Calculated properties

ScSb3STe5 (R3m) by optB88-vdW => mean atomic volume 31.0 Å^3/atom
TeS$_{2}$ (R-3m, No. 166), -1% (0001) biaxial strain by rVV10 (remark: without LO-TO splitting) => highest phonon wavenumber at q = 0 (without LO–TO splitting) 280 cm⁻¹
Sc$_{2}$LaBr$_{3}$At$_{6}$ (Cm, No. 8) by r2SCAN+D3(BJ) (remark: without LO-TO splitting) => highest phonon wavenumber at q = 0 (without LO–TO splitting) 239 cm⁻¹
PtPd$_{5}$Fe$_{2}$ (I4/mmm, No. 139) by HSE => mean atomic volume 14.5 Å^3/atom
TiSc$_{2}$Mg (P4/mmm, No. 123) by r²SCAN => lowest zone-centre optic mode frequency (negative when imaginary) 151.5 cm⁻¹
rock-salt BaO (Fm-3m), at 8 GPa by DFT-LDA (remark: without LO-TO splitting) => highest phonon wavenumber at q = 0 (without LO–TO splitting) 125 cm⁻¹; vs measured: BaO (Fm-3m) at ambient pressure: highest zone-centre phonon 146 cm⁻¹ (infrared TO mode)
Co$_{2}$BaC$_{2}$ (I4/mmm, No. 139) by LAK (remark: doubtful: it includes the strain energy of another functional's geometry) => formation energy per atom 0.20 eV/atom
GaCa$_{3}$O (Pm-3m, No. 221) by AM05 => mean density of states in a window of roughly ±0.4 eV centred on E$_{F}$ 0.564 states/eV per atom
Ru5RhAl6 (P4/mmm) by GGA-PBEsol => formation energy per atom -0.72 eV/atom
Fe$_{2}$ErSi$_{2}$ (I4/mmm, No. 139), +1% (001) biaxial strain by r²SCAN (remark: doubtful: the cell isn't fully relaxed) => mean density of states in a window of roughly ±0.2 eV centred on E$_{F}$ 0.847 states/eV per atom, spin polarisation near the Fermi level -58.10 %, largest single-site spin moment (m$_{max}$) 2.862 Bohr magnetons, E$_{strain}$ 1.541 meV/atom, direction-averaged in-plane stress σ$_{ip}$ (positive for tension) 3.128 GPa
Ni$_{2}$RuMgC (P4/mmm, No. 123) by DFT-LDA => computed band-gap energy 0.00 eV
MoSrF$_{6}$ (I4/m, No. 87), [110] axis strained uniaxially by -2% by GGA-PBEsol => mean density of states in a window of roughly ±0.2 eV centred on E$_{F}$ 0.969 states/eV per atom, spin polarisation near the Fermi level 100 %, largest single-site spin moment (m$_{max}$) 1.230 Bohr magnetons
Nb$_{3}$ZrCN$_{3}$ (Amm2, No. 38) by TM => mean atomic volume 11.2 Å^3/atom
InGaAlN3 (Cm), -0.8% biaxial strain in the (010) plane by r²SCAN => mean atomic volume 12.2 Å^3/atom
tetragonal KN$_{3}$ (I4/mcm, No. 140), [100] axis strained uniaxially by -1% by MS1 => E$_{strain}$ 0.354 meV/atom, uniaxial normal stress (compression negative) -0.382 GPa
SrNiGeZn$_{2}$ (Cmcm, No. 63) by MACE-MPA-0 (machine-learned potential) => mean atomic volume 19.4 Å^3/atom
W$_{3}$Ta$_{2}$Ti (P-3m1, No. 164) by r²SCAN => mean density of states in a window of roughly ±0.2 eV centred on E$_{F}$ 1.018 states/eV per atom, isotropically averaged Drude plasma energy 5.986 eV, in-plane Drude plasma frequency 6.274 eV, Drude plasma energy ħω_p along the c axis 5.364 eV, (ρλ)_avg over directions 7.075 10⁻¹⁶ Ω m², in-plane ρλ product 6.387 10⁻¹⁶ Ω m²
Be$_{3}$MgC$_{8}$ (Immm, No. 71) by rVV10 => computed band-gap energy 2.00 eV
CuGa2AsTe2 (I-4m2) by PET-OMat-S (machine-learned potential) => mean atomic volume 26.7 Å^3/atom
Al2SnTe (I-42d) by r2SCAN+D3(BJ) => static dielectric constant ε$_{0}$ 13.3
AlWTaTi (Pmmm, No. 47) by HSE => lowest zone-centre optic mode frequency (negative when imaginary) 108.0 cm⁻¹
Ru$_{2}$Ti (P-6m2, No. 187) by DFT-LDA => mean density of states in a window of roughly ±0.2 eV centred on E$_{F}$ 1.190 states/eV per atom
GaSc$_{3}$O$_{6}$ (R-3, No. 148) by GGA-PBEsol => mean high-frequency relative permittivity 4.545, n$_{∞}$ (orientational average) 2.132, birefringence Δn (n$_{e}$ − n$_{o}$) -0.017
Ru3Rh2Pt (P3m1) by MS2 => computed band-gap energy 0.00 eV
Ag$_{2}$GeSiS$_{4}$ (Fmm2, No. 42) by GGA-PBEsol (remark: doubtful) => static dielectric constant ε$_{0}$ 20.4
Li$_{7}$Co (I4/mmm, No. 139) by GGA-PBEsol => transverse acoustic velocity v$_{T}$ in polycrystalline form 2.444 km s⁻¹, elastic-constant Debye temperature T$_{D}$ 319.6 K
Mo$_{3}$W$_{2}$ (I4/mmm, No. 139) by r²SCAN => mean density of states in a window of roughly ±0.2 eV centred on E$_{F}$ 0.494 states/eV per atom, isotropically averaged Drude plasma energy 7.787 eV, in-plane Drude plasma frequency 7.875 eV, Drude plasma energy ħω_p along the c axis 7.607 eV, (ρλ)_avg over directions 7.521 10⁻¹⁶ Ω m², in-plane ρλ product 7.333 10⁻¹⁶ Ω m²
Ti3Mo3IrAl (R3) by PET-MAD-S 1.6 (machine-learned potential) => B$_{0}$ 179 GPa
AlAu$_{2}$Ce (Fm-3m, No. 225) by GGA-PBEsol => D$_{calc}$ 11.48 g/cm³, ⟨d$_{NN}$⟩ 2.976 Å, cell length a 6.873 Å, mean bond length between the Al site and its 8 nearest neighbours 2.976 Å
Lu$_{3}$MgO (Pmmm, No. 47) by GGA-PBEsol => B$_{0}$ 69 GPa
InAgTe$_{2}$O$_{8}$ (C2/m, No. 12), +1.5% (001) biaxial strain by HSE => mean atomic volume 17.8 Å^3/atom
Be$_{4}$NaAs$_{3}$ (R-3m, No. 166) by MS1 => electron band mass 0.32 m_e